Crystal & Space group & measured & Theory & Remark & Volume per atom [Å^3/atom] \\
\hline
As1 Ba1 Pd1 & P-6m2, hexagonal & - & PBEsol+SOC & - & 25 \\
As2 Ir1 La1 & R-3m, rhombohedral & - & PET-OMat-S (machine-learned potential) & - & 21 \\
BaHfAu2Ga2 & P-6m2 & - & PBEsol & - & 22 \\
Ti4Ta3CrN6 & C2/m & - & PBEsol & - & 11 \\
IrBiSe & P213 & - & r²SCAN & - & 21 \\
MoAl4 & I4/m & - & SevenNet-0 (machine-learned potential) & doubtful: it relaxed to a cell whose proportions differ from the given one's by over 8% & 15 \\
Sn4Ge4SeSTe6 & P-1 & - & SevenNet-0 (machine-learned potential) & - & 29 \\
Heusler NbCo2Ga & - & volume 13.17 Å³/atom (diffraction) & r²SCAN & - & 13 \\